crystal, case, method, remark, highest phonon wavenumber at q = 0 (without LO–TO splitting) [1/cm], experimental value
pyrite-type PbO2, +1.5% shear deformation between [110] and [001], GGA-PBEsol, without LO-TO splitting, 537, unstrained PbO2 (P42/mnm): highest zone-centre phonon = 653 cm⁻¹ (Raman)